Task: estimate the r2SCAN meta-GGA result for rhombohedral YAl2Ga2N5 (R3m).
Answer: computed smallest direct gap 2.497 eV

Task: estimate the r²SCAN+D3(BJ)-ATM result for hexagonal LuCuO2 (P6_3/mmc).
Answer: computed smallest direct gap 2.920 eV

Task: estimate the HSE06 hybrid DFT result for BaB2SnO6 (R-3) (-1.5% biaxial strain in the (0001) plane).
Answer: computed smallest direct gap 6.138 eV

Task: estimate the sX-LDA result for alpha-GeSe (Pnma) (+1% uniaxial strain along [010]).
Answer: computed smallest direct gap 1.177 eV
Experiment gives unstrained GeSe (Pnma) a smallest direct gap of 1.15 eV (single crystal, room-temperature absorption).

Task: estimate the GW (G₀W₀@HSE06) result for KSrSb (F-43m).
Answer: computed smallest direct gap 2.644 eV

Q: What does HSE06 hybrid DFT give for orthorhombic Li4CuNBrCl (Imm2) (+0.5% biaxial strain in the (010) plane)?
A: The computed smallest direct gap is 2.460 eV.

Task: estimate the GGA-PBEsol result for monoclinic Rb2H2Te (C2/c) (+0.8% biaxial strain in the (100) plane).
Answer: computed smallest direct gap 3.167 eV

Task: estimate the HSE06 hybrid DFT result for RbCsMgBrCl3 (I4mm) (+1% biaxial strain in the (001) plane).
Answer: computed smallest direct gap 5.796 eV, strain energy Es 0.807 meV/atom and mean in-plane stress σ∥ (positive = tensile) 0.388 GPa